{"formula": "Ga₃O₃N", "sg": "R3̄m, rhombohedral", "xc": "DFT-HSE06", "calculated electronic band gap [eV]": 3.4}
{"formula": "BaZnAsF", "sg": "P4/nmm, tetragonal", "xc": "r²SCANh", "calculated electronic band gap [eV]": 1.1}
{"formula": "NiTeO₃", "sg": "Pnma, orthorhombic", "xc": "DFT-HSE06", "calculated electronic band gap [eV]": 3.8}
{"formula": "matlockite-type BaClF", "xc": "DFT-HSE06", "calculated electronic band gap [eV]": 6.8}
{"formula": "Cs₂Ag₂ZrTe₄", "sg": "C222, orthorhombic", "xc": "DFT-HSE06", "calculated electronic band gap [eV]": 2.0}
{"formula": "rhombohedral Al₄C₃", "sg": "R3̄m, rhombohedral", "xc": "DFT-HSE06", "calculated electronic band gap [eV]": 2.1, "experiment": "band gap 3.0 eV (approximate value)"}
{"formula": "Zn2GaAsN4", "sg": "I-4", "xc": "DFT-HSE06", "calculated electronic band gap [eV]": 3.1}
{"formula": "NbMoB₃", "sg": "Cmcm, orthorhombic", "xc": "DFT-r2SCAN", "calculated electronic band gap [eV]": 0.0}
{"formula": "In₄SiSb₂Te", "sg": "I4̄2m, tetragonal", "xc": "r²SCAN+rVV10", "calculated electronic band gap [eV]": 0.4}
{"formula": "ordered Mg₀.₅Hg₀.₅SnAs₂", "sg": "I4̄, tetragonal", "case": "start: HSE06", "xc": "GW (G0W0@HSE06)", "calculated electronic band gap [eV]": 0.6}
{"formula": "orthorhombic CaPbO₃", "xc": "DD-r²SCANH with spin-orbit coupling", "calculated electronic band gap [eV]": 2.2}
{"formula": "SrCaSi", "sg": "Pnma, orthorhombic", "xc": "an optimally tuned hybrid with spin-orbit coupling", "calculated electronic band gap [eV]": 0.8}
{"formula": "Bi₂₄VSb₇Te₄₈", "sg": "P1, triclinic", "xc": "DFT-HSE06", "calculated electronic band gap [eV]": 1.0}
{"formula": "Sr₃TeO₆", "sg": "P2₁/c, monoclinic", "xc": "DD-r²SCANH with spin-orbit coupling", "calculated electronic band gap [eV]": 6.8}
{"formula": "Ca₇Sn₁₆ReO₃₂", "sg": "Cm, monoclinic", "xc": "DFT-HSE06", "calculated electronic band gap [eV]": 1.1}
{"formula": "Ti3Mo2Si3", "sg": "Amm2", "xc": "r²SCAN+rVV10", "calculated electronic band gap [eV]": 0.0}
{"formula": "In15AlSb16", "sg": "Cm", "xc": "DFT-HSE06", "calculated electronic band gap [eV]": 0.5}
{"formula": "LaIrO₄", "sg": "P2₁/c, monoclinic", "xc": "r²SCANh", "calculated electronic band gap [eV]": 1.0}
{"formula": "Bi₃SbO₇", "sg": "P1̄, triclinic", "xc": "an optimally tuned hybrid with spin-orbit coupling", "calculated electronic band gap [eV]": 3.6, "experiment": "band gap 2.71 eV (powder, UV-vis diffuse reflectance)"}
{"formula": "Bi₂Si₃O₉", "sg": "P6₃/m, hexagonal", "xc": "an optimally tuned hybrid with spin-orbit coupling", "calculated electronic band gap [eV]": 5.9}
{"formula": "Pd₅Cd₂Tl", "sg": "I4/mmm, tetragonal", "xc": "DFT-r2SCAN", "calculated electronic band gap [eV]": 0.0}
{"formula": "Li₂CuP", "sg": "P6₃/mmc, hexagonal", "xc": "DFT-r2SCAN", "calculated electronic band gap [eV]": 0.0}
{"formula": "In₂GeS", "sg": "I4̄2d, tetragonal", "xc": "DFT-HSE06", "calculated electronic band gap [eV]": 0.6}
{"formula": "Mg15SnTe8S8", "sg": "C2", "case": "no spin", "xc": "HSEsol", "calculated electronic band gap [eV]": 2.1}
{"formula": "LuZnGaO₄", "sg": "R3m, rhombohedral", "xc": "DFT-HSE06", "calculated electronic band gap [eV]": 4.1}
{"formula": "AgAuF₄", "sg": "I4/mcm, tetragonal", "xc": "PBE0", "calculated electronic band gap [eV]": 4.2}
{"formula": "Hg₈Cd₁₅TcSe₁₆S₈", "sg": "P1, triclinic", "xc": "r²SCAN+rVV10", "calculated electronic band gap [eV]": 0.2}
{"formula": "ordered Ag₂Ge₀.₇₅Si₀.₂₅SeS₂", "sg": "Cm, monoclinic", "xc": "r²SCANh", "calculated electronic band gap [eV]": 1.6}
{"formula": "Ca₅InAl₅", "sg": "P6̄m2, hexagonal", "xc": "DFT-r2SCAN", "calculated electronic band gap [eV]": 0.0}
{"formula": "D03 Ta3W", "sg": "Fm-3m", "xc": "DFT-r2SCAN", "calculated electronic band gap [eV]": 0.0}
{"formula": "Na2Zn2O3", "sg": "P43212", "xc": "DFT-HSE06", "calculated electronic band gap [eV]": 2.9}
{"formula": "CaW₂O₆", "sg": "Imma, orthorhombic", "case": "no spin", "xc": "DFT-HSE06", "calculated electronic band gap [eV]": 0.0}